First-principles data

Q: What does MACE-MPA-0 (machine-learned potential) give for tetragonal ZnAg<sub>2</sub>TiS<sub>4</sub> (I-4) (remark: without LO-TO splitting)?
A: The maximum zone-center phonon frequency (no LO-TO splitting) is 366 cm⁻¹.

Q: What does r²SCAN give for monoclinic Ca<sub>2</sub>N<sub>2</sub>F (C2/c) ((001) plane strained biaxially by -2%)?
A: The lowest optical phonon frequency at Γ (imaginary shown as negative) is 143.1 cm⁻¹.

Q: What does PBEsol give for orthorhombic CsLi<sub>2</sub>Sb (Pmmn)?
A: The θ<sub>D</sub>^el is 178.2 K.

Task: estimate the PBEsol result for rhombohedral KTaO<sub>3</sub> (R-3).
Answer: energy difference ΔE with respect to the Pm-3m phase 42.29 meV/atom

Q: What does PBEsol give for Pb8S3SeTe4 (R-3m)?
A: The m<sub>e</sub>* is 0.12 mₑ.

Task: estimate the B3LYP result for Ruddlesden-Popper Rb<sub>2</sub>CdCl<sub>4</sub>.
Answer: theoretical smallest valence-to-conduction band gap at the same k-point 5.227 eV

Task: estimate the PBEsol result for SrMgC2O6 (R-3) (+2% biaxial strain in the (0001) plane).
Answer: lowest optical phonon frequency at Γ (imaginary shown as negative) 88.98 cm⁻¹, average high-frequency dielectric constant 2.772, directionally averaged long-wavelength refractive index 1.665 and birefringence (n<sub>e</sub> − n<sub>o</sub>) -0.193

Task: estimate the HSE06 result for hexagonal Zr<sub>4</sub>GaGeC<sub>2</sub> (P-6m2).
Answer: bulk elastic modulus 147 GPa

Q: What does SCAN give for Ti3Ru4Cu (R-3m)?
A: The volume per atom is 14 Å3/atom.

Task: estimate the r²SCAN result for tetragonal NbSi<sub>4</sub>C<sub>5</sub> (I-4m2).
Answer: ρ 3.962 g/cm3, average nearest-neighbour interatomic distance 1.915 angstrom, a 3.125 angstrom, c 22.78 angstrom and mean Nb-site bond distance (CN = 4) 2.079 angstrom

Q: What does mTASK give for monoclinic NaHClBr (Cm)?
A: The theoretical energy gap is 7.8 eV.

Task: estimate the r²SCAN result for CdSnSe (P3m1).
Answer: volume per atom 26 Å3/atom

Q: What does PBEsol give for monoclinic InGaV<sub>2</sub>O<sub>8</sub> (C2/m)?
A: The m<sub>e</sub>* is 2.79 mₑ.

Task: estimate the r²SCAN result for InGa5ScSb7 (R3m).
Answer: m<sub>e</sub>* 0.05 mₑ

Task: estimate the HISS result for CoPt4Ni (P4/mmm) (+2.25% uniaxial strain along [100]).
Answer: DOS within ~0.2 eV of E<sub>F</sub> 0.315 states/eV per atom, near-E<sub>F</sub> spin polarization -13.61 %, largest on-site spin moment 2.516 Bohr magnetons, strain-induced change in total energy 6.761 meV/atom and uniaxial stress (tension positive) 6.673 GPa

Task: estimate the MACE-MPA-0 (machine-learned potential) result for monoclinic In<sub>2</sub>Ga<sub>3</sub>As<sub>4</sub>Sb (Cm).
Answer: bulk elastic modulus 52 GPa

Task: estimate the r²SCAN result for orthorhombic PbO (Imm2).
Answer: longest Pb bond length in the first coordination shell 2.655 angstrom

Task: estimate the r²SCAN result for orthorhombic Pb<sub>2</sub>IrO<sub>3</sub> (Immm).
Answer: ρ 11.43 g/cm3, average nearest-neighbour interatomic distance 2.152 angstrom, b lattice parameter 3.824 angstrom, c 13.01 angstrom and mean Pb-site bond distance (CN = 7) 2.680 angstrom

Task: estimate the rVV10 result for triclinic V<sub>2</sub>O<sub>5</sub> (P-1) (remark: without LO-TO splitting).
Answer: maximum zone-center phonon frequency (no LO-TO splitting) 974 cm⁻¹
In experiments on V2O5 (layered V2O5 (PDF 41-1426), Pmmn), the highest zone-centre phonon is 996 cm⁻¹ (powder, operando Raman spectroscopy).

Task: estimate the MS2 result for orthorhombic Zn<sub>4</sub>SeTe<sub>3</sub> (Amm2) (remark: doubtful: it includes the strain energy of another functional's geometry).
Answer: enthalpy of formation -0.4 eV/atom

Task: estimate the PBEsol result for tetragonal Rb<sub>2</sub>HfBr<sub>6</sub> (I4/m).
Answer: volume per atom 33 Å3/atom

Q: What does r²SCAN give for Ag2CdSnSe2S2 (Pm)?
A: The enthalpy of formation is -0.4 eV/atom.

Q: What does r²SCAN+D3(BJ)-ATM give for orthorhombic K<sub>2</sub>Li<sub>2</sub>TiSe<sub>4</sub> (C222)?
A: The volume per atom is 26 Å3/atom.

Task: estimate the r²SCAN result for RbNa2YCl6 (R3).
Answer: static dielectric constant ε<sub>0</sub> 6

Task: estimate the HSE06 result for tetragonal Sc<sub>2</sub>AlN<sub>3</sub> (I4/mmm) ((001) plane strained biaxially by +2%).
Answer: volume per atom 11 Å3/atom

Task: estimate the r²SCAN result for orthorhombic Sc<sub>2</sub>Ni<sub>5</sub>RhB<sub>4</sub> (Cmmm).
Answer: enthalpy of formation -0.5 eV/atom

Task: estimate the PBEsol result for orthorhombic TaTiPd<sub>4</sub>Zn<sub>2</sub> (Cmmm) (remark: doubtful: it relaxed to a cell whose proportions differ from the given one's by over 8%).
Answer: bulk elastic modulus 191 GPa

Task: estimate the PBEsol result for orthorhombic GaP (Cmc2<sub>1</sub>).
Answer: bulk elastic modulus 85 GPa
As measured, GaP (zincblende, F-43m) has a bulk modulus of 87.4 GPa (EXAFS).

Q: What does HSE06 give for rhombohedral BaSrLaRuO<sub>6</sub> (R3) (ε_[11-20] = -1.5%, uniaxial) (remark: not the ground state)?
A: The largest on-site spin moment is 1.885 Bohr magnetons, the strain-induced change in total energy is 0.482 meV/atom and the uniaxial stress (tension positive) is 0.033 GPa.

Q: What does LDA give for Ru2InSn (P4/mmm)?
A: The volume per atom is 16 Å3/atom.

Q: What does PBEsol give for Ta2Si (P-3m1) (remark: without LO-TO splitting)?
A: The maximum zone-center phonon frequency (no LO-TO splitting) is 423 cm⁻¹.

Q: What does HSE06 give for orthorhombic Sr<sub>2</sub>Zn<sub>4</sub>AlGaGe<sub>2</sub> (Amm2)?
A: The enthalpy of formation is -0.4 eV/atom.